DFT results

We ran DFT-r2SCAN on pyrite-type SnN₂ and found that its calculated density is 7.40 g/cm3, its ΔE vs. competing phases is 358 meV/atom and its cohesive energy E_c is 3.93 eV per atom.

We ran DFT-r2SCAN on SrPdHg4 in Cmcm and found that its net magnetic moment μ is 0.00 μB/atom.

When cubic perovskite BaNbO3 in Pm-3m is calculated with DFT-r2SCAN, the twice the first moment of the Eliashberg function α²F(ω) in r2SCAN is 474 meV² and the logarithmic average phonon frequency ω_log is 38.2 meV.

When Sr3GeBr2 in C2/m (temperature: 300) is calculated with Boltzmann equation in r²SCAN, the lattice thermal conductivity (κ_xx + κ_yy + κ_zz)/3 at 300 K (r2SCAN, BTE) is 0.53 W/(m·K), the smallest eigenvalue of the κ_L tensor at 300 K (r2SCAN-BTE) is 0.45 W/(m·K), the anisotropy factor κ_lat(max)/κ_lat(min) at T = 300 K from the BTE with the r2SCAN meta-GGA is 1.41, the mean phonon Γ/ω at 300 K (r2SCAN BTE) is 5.91 % and the fraction of the phonon thermal conductivity carried by interband tunneling at 300 K (r2SCAN BTE) is 29.29 %.

We ran r²SCAN+U on Fe₃MnCa₄O₁₀ in P2₁/c and found that its G is 60 GPa and its Young modulus is 156 GPa.

We ran r²SCAN with the gap of HSE06, with independent particles on Ga₃CuP₂Se₂ in P4̄m2 and found that its maximum principal index of refraction at λ = 1550 nm is 2.97.

When the (010) surface of ZrNb2C3 in Immm is calculated with DFT-r2SCAN, the γ_surf is 1.60 J m⁻².

When Cu₄KSe₃ in P4/mmm is calculated with DFT-r2SCAN, the calculated density is 5.67 g/cm3, the ΔE vs. competing phases is 13 meV/atom, the cohesive energy E_c is 3.45 eV per atom and the density of states at the Fermi level is 0.37 per eV per atom.

When NbCuO₃ in C2/m is calculated with r²SCANh, the calculated E_g (direct) is 2.04 eV, the calculated band gap including spin-orbit coupling is 1.99 eV and the calculated density is 4.96 g/cm3. In the lab, NbCuO3 (C2/m) shows a smallest direct gap of 2.09 eV (powder, diffuse reflectance) and a band gap of 2.0 eV.

When HgMg₂S₃ in Fdd2 is calculated with derived from AMSET without the carriers' screening of phonons (r²SCAN's bands fitted to HSE06's, with spin-orbit coupling), and from the phonons' Boltzmann equation (r²SCAN+rVV10), the n-type zT_max at 600 K with κ_lat extrapolated from 300 K is 0.183.

We ran DFT-r2SCAN on SnCdRb₂O₄ in I4̄ and found that its maximum thickness-extensional electromechanical coupling k_t² is 8.4 %, its e_33,max is 0.75 C/m2, its max. clamped-film piezoelectric constant e31,f is 1.86 C/m2, its piezoelectric voltage coefficient g_33 along the direction of its maximum is 478.2 mV m/N, its maximum piezoelectric energy-harvesting FOM (e31,f)²/(ε_0ε_r) is 26.7 GPa and its hydrostatic charge constant (d_h) is 0.0 pC/N.

When Mg₂BaCl₆ in P3̄1m is calculated with DFT-r2SCAN, the lattice contribution to the thermal conductivity at 300 K, maximized over direction (Boltzmann equation, r2SCAN functional) is 1.33 W/(m·K).

We ran r²SCAN+rVV10 on YCa₂Se₃ in P3̄m1 and found that its polarization-dependent reflectance difference (633 nm) is 16 points.

When Zn₂GeSiP₄ in I4̄ (carriers: electrons) is calculated with HSE06 with spin-orbit coupling where it matters, at 300 K, the n-type DOS effective mass m_d* at the HSE06 level is 0.69 m0.

We ran Boltzmann equation in the hybrid HSE06 on BaMnTeO6 in P312 and found that its relative coherence contribution to the lattice thermal conductivity at 300 K (BTE, HSE06) is 1.66 % and its HSE06 mean relative line width of the phonon modes at 300 K from the Peierls-Boltzmann equation is 0.84 %.

We ran DFT-r2SCAN on TaW in Imma and found that its formation energy is -0.11 eV per atom.

We ran DFT-r2SCAN on Li₂Rb₂SiO₄ in P1̄ and found that its proportion of the positive part of the thermal expansion coefficient α at 300 K cancelled by phonons with Grüneisen parameter γ < 0, from the r2SCAN functional is 0.00 % and its Eα² at 300 K (Young's modulus E, mean linear CTE α from r2SCAN) is 31.0 J/(m³ K²).

We ran DFT-r2SCAN on PbHg₂GeP₄ in I4̄ and found that its calculated density is 6.78 g/cm3, its ΔE vs. competing phases is 119 meV/atom, its cohesive energy E_c is 2.56 eV per atom and its density of states at the Fermi level is 0.00 per eV per atom.

We ran DFT-r2SCAN on the (112) surface of Nb5GeB2 in I4/mcm and found that its γ_surf is 2.84 J m⁻².

We ran DFT-r2SCAN on Ga₄GeSb₂Te in I4̄ and found that its ε_∞ (r2SCAN) is 14.82.

We ran r²SCAN+DMFT at 600 K with a fixed double counting on Mn₂Ta in P6₃/mmc and found that its relative resistivity variation (assumed scattering rate 1/τ → 0.1/τ) is 34 % and its electronic contribution to the thermal conductivity of the paramagnetic phase at 600 K (DMFT) is 16.3 W/(m·K).

We ran DFT-HSE06 on CrGaO₃ in R3̄ and found that its calculated bandgap energy is 5.08 eV.

We ran DFT-r2SCAN on Ca2FeMoO6 in P21/c and found that its formation energy is -2.58 eV per atom.

When CdZnTe2 in I-42d is calculated with derived from AMSET without the carriers' screening of phonons (r²SCAN's bands fitted to HSE06's, with spin-orbit coupling), and from the phonons' Boltzmann equation (r²SCAN), the figure of merit zT at 900 K and optimal hole doping, with κ_l scaled from its 300 K value is 0.645.

We ran r²SCAN+rVV10 on the (10-1) surface of Al4SiO8 in P-1 and found that its γ_surf is 1.77 J m⁻².

We ran DFT-PBEsol on GaIn₂Na(001) in P4/mmm and found that its γ_surf is 0.45 J m⁻².

When Ta₂Te₂Se in P2₁/m is calculated with isotropic Eliashberg theory in PBEsol, with spin-orbit coupling, the T_c obtained from the isotropic Eliashberg equations with spin–orbit coupling (SOC) is 0.5 K.

When AgMg₈Li₃ in C2/m is calculated with DFT-r2SCAN, the r2SCAN square-wire resistivity ρ (w = 8 nm, T = 300 K, any SOC correction included) is 19.3 μΩ-cm, the Drude relaxation time at 300 K (r2SCAN, with any spin-orbit correction) is 20.9 fs, the phonon-limited resistivity at 77 K from the Ziman formula (r2SCAN, including any spin-orbit correction) is 0.72 μΩ-cm, the r²SCAN intraband plasma frequency with spin-orbit coupling correction, if any is 6.44 eV, the (1/ρ)(dρ/dT) of the phonon-limited resistivity at 300 K in r2SCAN with any SOC correction is 0.383 % per K and the resistivity anisotropy ρ_max/ρ_min is 1.12.

We ran r²SCANh on CaCN₂ in R3̄m and found that its static dielectric constant κ is 7.3.

We ran DFT-PBEsol on Al₂SiTe in I4̄2d (temperature: 300) and found that its maximum directional κ_lat at T = 300 K from the phonon BTE with PBEsol force constants is 14.26 W/(m·K), its directionally averaged isotopically pure lattice thermal conductivity κ_lat at 300 K from the Boltzmann transport equation with the PBEsol functional is 14.00 W/(m·K), its four-phonon scattering fraction for heat-carrying phonons at 300 K (BTE, PBEsol) is 11.0 %, its MFP above which phonons contribute half of κ_L at 300 K from the Boltzmann transport equation with PBEsol is 212.1 nm, its κ_L along a at 300 K (PBEsol, phonon BTE) is 14.26 W/(m·K) and its κ_ph,b (300 K, PBEsol BTE) is 14.26 W/(m·K).

When Hg₂CuBS₄ in I4̄ is calculated with DFT-r2SCAN, the κ_lat along the a axis at 300 K from the phonon Boltzmann equation in r2SCAN is 0.87 W/(m·K), the b-axis κ_l at T = 300 K obtained by solving the BTE with the r²SCAN functional is 0.87 W/(m·K), the κ_L,c(300 K) from DFT (r2SCAN) + phonon BTE is 0.60 W/(m·K), the r2SCAN BTE mean free path Λ_50 at 50% thermal conductivity accumulation at 300 K is 18.3 nm, the Tr(κ_L)/3 of the isotopically pure material at 300 K (BTE, r2SCAN functional) is 0.79 W/(m·K) and the four-phonon contribution to the total scattering rate of heat-carrying phonons at 300 K (BTE, r2SCAN) is 29.0 %.

We ran Boltzmann equation in r²SCAN on In₂CaP₂ in P6₃/mmc and found that its fraction of the phonon thermal conductivity carried by interband tunneling at 300 K (r2SCAN BTE) is 1.84 %, its anisotropy factor κ_lat(max)/κ_lat(min) at T = 300 K from the BTE with the r2SCAN meta-GGA is 1.16, its smallest eigenvalue of the κ_L tensor at 300 K (r2SCAN-BTE) is 5.43 W/(m·K), its mean phonon Γ/ω at 300 K (r2SCAN BTE) is 1.52 % and its lattice thermal conductivity (κ_xx + κ_yy + κ_zz)/3 at 300 K (r2SCAN, BTE) is 6.02 W/(m·K).